r2SCAN meta-GGA predicts that BeZnSeTe (Pmm2) (+1.5% uniaxial strain along [001], other dimensions held) has a calculated E<sub>gap</sub> of 1.9 eV.

HSE06+D3(BJ) predicts that ordered InSe<sub>2.5</sub>S<sub>0.5</sub> (P1) (+1% uniaxial strain along [001]) has a lowest optical phonon frequency at Γ (imaginary shown as negative) of 38.39 cm^-1.

DFT (PBEsol) predicts that BaSrScSbO<sub>6</sub> (Cm) has a heat of formation of -2.8 eV per atom.

HSE06 hybrid DFT predicts that rhombohedral barium bismuth oxide (+0.8% uniaxial strain along [0001]) has a calculated E<sub>gap</sub> of 1.0 eV.

r2SCAN meta-GGA gives MgCdSnS3 (P3m1) a heat of formation of -0.9 eV per atom.

mTASK gives InBiTe2 (R3m) a calculated min. direct gap of 0.859 eV.

r2SCAN meta-GGA gives KRbH2F4 (I422) a mean atomic volume of 14 Å^3/atom.

r2SCAN meta-GGA predicts that InSnSb (P6<sub>3</sub>mc) (-2.4% uniaxial strain along [0001]) has an average transverse strain of 0.744 %.

HSEsol+SOC predicts that TiReSn<sub>2</sub>S<sub>8</sub> (C2/m) (on the lattice of ZrReSn2S8) has a density of states within about 0.4 eV of the Fermi energy of 0.277 states/eV per atom.

Experiment gives Ga2Se2Te (I41md) a volume of 28.26 Å³/atom (diffraction). rVV10 predicts that Ga<sub>2</sub>Se<sub>2</sub>Te (R-3m) has a mean atomic volume of 25 Å^3/atom.

HSE06 hybrid DFT gives RuCuP (F-43m) a density of states within about 0.2 eV of the Fermi energy of 0.389 states/eV per atom and an average Fermi velocity of 7.645 10⁵ m/s.

DFT (PBEsol) predicts that cesium hexaiodohafnate (Cs<sub>2</sub>HfI<sub>6</sub>) (Fm-3m) (remark: without LO-TO splitting) has a highest optical phonon frequency at Γ of 151 cm^-1.

SG4 predicts that SrSF<sub>6</sub> (C2/m) has an average ε<sub>∞</sub> of 2.346 and a zero-frequency electronic refractive index (directional average) of 1.532.

r²SCAN+SOC predicts that ZrZn<sub>2</sub> (P-62m) (remark: doubtful: the average over energy may be far from the value at the Fermi level itself, and can even change the other way) has a density of states within about 0.2 eV of the Fermi energy of 0.315 states/eV per atom.

DFT (PBEsol) predicts that InPbSb<sub>2</sub> (R-3m) has a mean atomic volume of 29 Å^3/atom.

HSE06 hybrid DFT gives Mg<sub>4</sub>Sc<sub>4</sub>ZnAg (Cmmm) a heat of formation of -0.1 eV per atom.

DFT (PBEsol) predicts that SrZrP<sub>2</sub>O<sub>8</sub> (P-3m1) (remark: without LO-TO splitting) has a highest optical phonon frequency at Γ of 1175 cm^-1.

SCAN+rVV10 predicts that RbCsMgBrCl<sub>3</sub> (I4mm) (+1% biaxial strain in the (001) plane) has a mean atomic volume of 31 Å^3/atom.

PET-OMAD-S+D3(BJ) (machine-learned potential) gives Mg<sub>2</sub>CdZnSe<sub>4</sub> (Amm2) a bulk elastic modulus of 54 GPa.

rSCAN predicts that Ca<sub>2</sub>PtGaO<sub>6</sub> (R-3) (at 16 GPa) has a density of states within about 0.2 eV of the Fermi energy of 0.486 states/eV per atom.

DFT (PBEsol) predicts that ordered Cs<sub>0.75</sub>Rb<sub>1.25</sub>Se (Pm) has an electron effective mass m* of 0.27 mₑ.

PET-OMAD-S (machine-learned potential) predicts that SrCaAuZn (Amm2) has a bulk elastic modulus of 36 GPa.

AM05 predicts that TaNbCN (P63mc) has a calculated E<sub>gap</sub> of 0.0 eV.

HSE06 hybrid DFT gives Sn3Ge4C (P3m1) (+1% uniaxial strain along [0001]) (remark: doubtful) a density of states within about 0.2 eV of the Fermi energy of 0.091 states/eV per atom.

PET-OMat-S (machine-learned potential) gives Ti<sub>3</sub>Pt<sub>4</sub> (I4/mmm) a G<sub>VRH</sub> of 57.01 GPa, a Hill-averaged Young's modulus of 154.1 GPa, a C11 of 201.6 GPa, a C12 of 163.6 GPa, a C13 of 143.5 GPa and a C33 of 258.1 GPa.

r²SCAN+SOC gives FePtNi<sub>2</sub> (P4/mmm) a density of states within about 0.2 eV of the Fermi energy of 0.579 states/eV per atom, a maximum atom-resolved spin moment of 3.313 μB and a maximum on-site orbital magnetic moment (absolute value) of 0.074 μB.

r²SCAN+rVV10 predicts that HfZr<sub>3</sub>Sn<sub>2</sub>N<sub>2</sub> (P3m1) (remark: doubtful: it includes the strain energy of another functional's geometry) has a heat of formation of -1.3 eV per atom.

DFT (PBEsol) gives MgCaO<sub>2</sub> (R-3m) (-2.4% biaxial strain in the (0001) plane) a total energy per atom referenced to zero strain of 12.45 meV atom⁻¹ and a mean in-plane stress (negative in compression) of -7.558 GPa.

DFT-LDA predicts that Na<sub>4</sub>H<sub>2</sub>O<sub>2</sub>BrCl (Pm) (-3% uniaxial strain along [010]) has a mean atomic volume of 14 Å^3/atom.

PET-OMat-S (machine-learned potential) predicts that NiSbTe (Pmn2<sub>1</sub>) has a mean atomic volume of 22 Å^3/atom.

r2SCAN meta-GGA gives Na<sub>2</sub>GeMoN<sub>4</sub> (I-4) (-1.6% uniaxial strain along [001]) a lowest optical phonon frequency at Γ (imaginary shown as negative) of 124.8 cm^-1, an average ε<sub>∞</sub> of 5.228, a zero-frequency electronic refractive index (directional average) of 2.287 and a Δn (n<sub>e</sub> − n<sub>o</sub>) of 0.004.

PET-OMAD-S (machine-learned potential) gives HgZn<sub>4</sub>Te<sub>3</sub>S<sub>2</sub> (P1) a mean atomic volume of 25 Å^3/atom.